Computed values

Compound, Space group, Case, Theory, Remark, Result, experimental value
In1 Sb1 Se1 Te2, R3m, "freestanding sheet, thickness of 3 layers", PBE+D3(BJ), doubtful, WF 5.35 eV, -
Mn2CoO3, Immm, "(001) surface, 4.5 Å film", GGA-PBEsol, doubtful, net magnetization 2.11 Bohr magnetons per atom, -
Pt1 Rh1(112̄0) surface, R3̄m, t_film = 9.5 Å, GGA-PBE, -, WF 4.92 eV, -
2H-CuScO₂, P6₃/mmc, -, GGA-PBE, -, lattice parameter a 3.249 angstrom; c-axis lattice parameter 11.46 angstrom, "a = 3.216, c = 11.407 Å (100 K, diffraction)"